formula, space group, system, theory, remark, calculated band-gap energy [eV], experiment
3C-SiC, "F-43m, no. 216", -, GW (G0W0 from PBE), -, 2.2, "band gap = 2.39 eV (cubic, 300 K)"
α-quartz SiO2, P3121, +2.4% biaxial strain in the (0001) plane, GGA-PBE, -, 6.1, "unstrained SiO2 (quartz, P3121): band gap = 9.0 eV (approximate)"
cadmoselite (CdSe), -, under 1.5 GPa, GGA-PBE, -, 0.7, "CdSe (α, P63mc) at ambient pressure: band gap = 1.74 eV (298 K)"
Ni3Si, Pm-3m, at 3 GPa, GGA-PBEsol, -, 0.0, "Ni3Si (Pm-3m) at ambient pressure: band gap = 0 eV (metallic, no gap)"
TaGe, "P63/mmc, no. 194", -, WC, -, 0.0, -
rock-salt CaSe, -, uniaxial [001] strain of +3%, GGA-PBEsol, -, 1.9, "unstrained CaSe (NaCl structure, Fm-3m): band gap = 3.85 eV (2 K, indirect, X-Gamma)"
K2S, Fm-3m, -, revPBE, -, 2.7, -
TiCoBi, "F-43m, no. 216", -, GGA-PBEsol, -, 0.9, -
rock-salt NaCl, "Fm-3m, no. 225", -, PBE0@PBE, -, 7.3, band gap = 8.77 eV (direct)
Hf3SnO8, "Immm, no. 71", -, HSE06@PBE, -, 4.6, -
delafossite CuRhO2, R-3m, "+1.6% biaxial strain in the (0001) plane, other dimensions held", optB88-vdW, -, 0.6, "CuRhO2 (R-3m): optical gap = 1.9 eV (roughly, at an unstated temperature, by diffuse reflectance, on a powder)"
TiSiC2, R3m, -1% biaxial strain in the (0001) plane, PBE0, -, 2.7, -
InAlPAs, P3m1, +0.75% biaxial strain in the (0001) plane, HSE06@PBE, -, 1.9, -
rhombohedral LaGaO3, R-3c, -, HSE06@PBE, -, 5.3, LaGaO3 (Pnma): band gap = 4.4 eV
rock-salt CaTe, Fm-3m, -, PBE0, -, 2.9, optical gap = 4.1 eV
AlBN2, "Pm, no. 6", shear strain of +1.8% between the [010] and [100] directions, HSE06@PBE, -, 2.8, -
antifluorite Li2Se, Fm-3m, +1.6% uniaxial strain along [001], HSE06@PBE, -, 3.7, -
wurtzite ZnO, P63mc, -0.8% biaxial strain in the (0001) plane, WC, -, 0.9, "unstrained ZnO (wurtzite, P63mc): band gap = 3.2 eV"
B2AsSb, "R3m, no. 160", "(11-20) biaxial strain, ε = +4.5%", r2SCAN meta-GGA, -, 0.5, -
AlB2-type MgB2, -, uniaxial [11-20] strain of -1%, r2SCAN meta-GGA, -, 0.0, "unstrained MgB2 (P6/mmm): band gap = 0 eV (a metal, no gap)"
cubic InP, "F-43m, no. 216", "(110) biaxial strain, ε = -2%", GW (G0W0 from PBE), -, 1.3, "unstrained InP (sphalerite, F-43m): band gap = 1.3 eV"
MgGeN2, R3m, +1.2% biaxial strain in the (0001) plane, GGA-PBEsol, doubtful: the gap is so narrow that the bands may be crossed or inverted, 0.1, "MgGeN2 (Pna21): band gap = 4.28 eV (film, optical transmittance)"
zinc-blende Si0.5Ge0.5, "F-43m, no. 216", under 1.5 GPa, GGA-PBEsol, -, 0.4, "Si0.5Ge0.5 (alloy, amorphous): optical gap = 1.43 eV (film, hydrogenated a-Si,Ge:H, about 50 at.% Ge, magnetron sputtered, Tauc plot)"
chalcopyrite NaPN2, I-42d, +1.5% biaxial strain in the (001) plane, GGA-PBEsol, -, 4.5, -